DFT results

When chalcopyrite ZnGeAs₂ is calculated with DFT (r2SCAN), the volume per atom is 22.5 A^3/atom. In experiments on it, the volume is 22.40 Å³/atom (diffraction).
We ran DFT-PBEsol on Ba₃Sb₂O₈ (space group R3̄m) and found that its E_f is -2.17 eV per atom.
When ZnBe₆S₂Se₅ (space group R3m) is calculated with MS-PBEl (remark: doubtful: it includes the strain energy of another functional's geometry), the E_f is -0.85 eV per atom.
We ran MACE-MPA-0 (machine-learned potential) on CoFeCeP₂ (space group I4̄m2) and found that its largest normal-mode wavenumber at the simulation cell's Brillouin-zone center is 350.6 cm^-1.
When SrIrZn (space group P-6m2) is calculated with vdW-DF, the E_f is -0.41 eV per atom.
We ran MACE-MPA-0+D3(BJ) (machine-learned potential) on AlPSSe3 (space group P1) and found that its volume per atom is 24.5 A^3/atom.
When ZnPb₃SeTe₃ (space group Pm) is calculated with DFT (r2SCAN), the lowest ω_opt(Γ) (< 0 if imaginary) is 26.88 cm^-1.
When B₄P₃N (space group Imm2) is calculated with hybrid DFT (HSE06), the directionally averaged hole effective mass (harmonic mean) is 0.339 mₑ.
When V₂Nb₃Ge (space group Cmmm) is calculated with revTPSS, the theoretical band gap is 0.00 eV.
We ran PET-MAD-S 1.6 (machine-learned potential) on Ru₃TiSc₂Si₃ (space group Amm2) and found that its bulk modulus is 163 GPa.
We ran DFT-PBEsol on PbNa₂GeTe₂Se₂ (space group Fmm2) and found that its G_Hill is 7.78 GPa, its Young's modulus (Voigt–Reuss–Hill average) is 21.17 GPa, its largest normal-mode wavenumber at the simulation cell's Brillouin-zone center is 257.8 cm^-1, its excess enthalpy over a mechanical mixture of Cm Na₂PbGeSe₄ and Cm Na₂PbGeTe₄ is 2.569 meV/atom, its isotropic Poisson ratio (VRH) is 0.360 and its polycrystalline longitudinal sound velocity is 2.509 km s⁻¹.
We ran hybrid DFT (HSE06) on Al₃Cu₂Mg (space group P4/mmm) and found that its density of states within about 0.2 eV of the Fermi energy is 0.251 states/eV per atom.
We ran TASK on YNi2B2C (space group I4/mmm) and found that its density of states within about 0.2 eV of the Fermi energy is 0.463 states/eV per atom.
We ran DFT (r2SCAN) on RuMoHf₂ (space group P4/mmm) (remark: without LO-TO splitting) and found that its highest-frequency Γ mode without LO–TO splitting is 218 cm^-1.
When Al₃Sc₄N₇ (space group R3m) is calculated with PET-OMat-S (machine-learned potential), the bulk modulus is 213 GPa.
When Pt₂Co₃Cu (space group P2/m) is calculated with DFT (r2SCAN), the E_f is -0.05 eV per atom.
When GaAl₂LuN₄ (space group Pmm2) is calculated with DFT (r2SCAN), the volume per atom is 12.0 A^3/atom.
We ran PBEsol+SOC on In₂CuAsSe₂ (space group I4̄m2) (ε_biax = -3% in the (001) plane) (remark: without LO-TO splitting) and found that its highest-frequency Γ mode without LO–TO splitting is 231 cm^-1.
We ran PET-OMAD-S (machine-learned potential) on InNa₃I₃Cl₃ (space group P1) and found that its bulk modulus is 18 GPa.
When In₂Sc₂S (space group R3̄m) (-1% [112̄0] uniaxial strain) is calculated with DFT (r2SCAN), the density of states within about 0.2 eV of the Fermi energy is 0.610 states/eV per atom, the elastic strain energy is 0.579 meV/atom and the uniaxial stress (+ tensile, − compressive) is -0.797 GPa.
When B2 VFe (ε_biax = -3% in the (001) plane) is calculated with DFT (r2SCAN) (remark: doubtful), the theoretical band gap is 0.00 eV.
When ZnN2F2 (space group C2/m) (at 1 GPa) is calculated with HSE06+D3(BJ) (remark: doubtful), the lowest ω_opt(Γ) (< 0 if imaginary) is 62.20 cm^-1.
We ran HISS on SC16 GaAs (space group Pa-3) and found that its volume per atom is 20.7 A^3/atom. As measured, GaAs (F-43m) has a volume of 22.59 Å³/atom (diffraction).
We ran DFT (r2SCAN) on Cu₃TlO₂ (space group P3̄m1) (remark: doubtful: it relaxed to a cell whose proportions differ from the given one's by over 8%) and found that its volume per atom is 15.9 A^3/atom.